Within PBE+U, BaV2B2O7 (space group Cmcm) is found to have a largest spin moment on one atom of 1.850 μB.
Within WC, MgCoPCl (space group I-4m2) (remark: not the ground state) is found to have a largest spin moment on one atom of 1.767 μB.
Within LDA, Ti3TaO8 (space group P2/m) (using the Ti3VO8 cell parameters) is found to have a largest spin moment on one atom of 0.000 μB.
A sheet of MnBr2 (+1% biaxial strain in its plane) was studied in GGA-PBE, where its largest spin moment on one atom equals 4.447 μB, its energy relative to the unstrained cell equals 1.097 meV/atom and its mean in-plane stress, positive in tension equals 0.394 N/m.
Within LDA, NiBr2 (space group R-3m) (+0.8% biaxial strain in the (0001) plane) is found to have a largest spin moment on one atom of 1.338 μB. In experiments on unstrained NiBr2 (CdCl2 type, R-3m), the ordered moment is 2 μB (for Ni).
CuNdO2 (space group I41/amd) was studied in HSE, where its largest spin moment on one atom equals 2.876 μB.
Ca4Ni6O13 (space group Fmm2) was studied in PBE+U, where its largest spin moment on one atom equals 2.070 μB.
Mg4MnO5 (space group R-3m) (+1.6% uniaxial strain along [0001], other dimensions held) was studied in PBE+U, where its largest spin moment on one atom equals 4.531 μB.
antifluorite K2ReBr6 was studied in GGA-PBEsol (remark: not the ground state), where its largest spin moment on one atom equals 1.896 μB.
Ba2CoAlF9 (space group P2_1) was studied in r²SCAN, where its largest spin moment on one atom equals 2.750 μB.
Within optB86b-vdW+U, CsNiP3O9 (space group R3) is found to have a largest spin moment on one atom of 1.827 μB.
Within GGA-PBEsol, WCrO4 (space group P-42_1m) is found to have a largest spin moment on one atom of 1.327 μB.
Within PBE+U, Li3VP2O8 (space group C2/m) is found to have a largest spin moment on one atom of 1.910 μB.
La3CeO4 (space group Amm2) (under 15 GPa pressure) was studied in HSE, where its largest spin moment on one atom equals 0.811 μB.
BiMnMoO6 (space group C2) was studied in PBE+U, where its largest spin moment on one atom equals 3.930 μB.
Mn4FeVO8 (space group C2/m) was studied in PBE+U, where its largest spin moment on one atom equals 4.610 μB.
Within LDA+U, CrSBr (space group Pmmn) is found to have a largest spin moment on one atom of 2.996 μB. In experiments on it, the ordered moment is 3.09 μB (for Cr, at 1.8 K, by neutron diffraction, on a powder).
Within r²SCAN, KTl2VF6 (space group P-1) is found to have a largest spin moment on one atom of 1.850 μB.
Sr2CdFeO4 (space group I4/mmm) was studied in LAK, where its largest spin moment on one atom equals 3.488 μB.
BaCaFeNbO6 (space group F-43m) was studied in HSE (remark: not the ground state), where its largest spin moment on one atom equals 4.080 μB.
A free-standing 2D crystal of NiO was studied in HSE (remark: doubtful: the run may have ended in a false, metastable or unconverged electronic or spin state), where its largest spin moment on one atom equals 1.221 μB.
EuNiAl4 (space group P2_1/m) was studied in PBE+U, where its largest spin moment on one atom equals 6.670 μB.
Within TASK, elpasolite Rb2KCrF6 is found to have a largest spin moment on one atom of 2.873 μB.
Rb4Mn3ZnF12 (space group Im-3m) was studied in r²SCAN, where its largest spin moment on one atom equals 4.620 μB.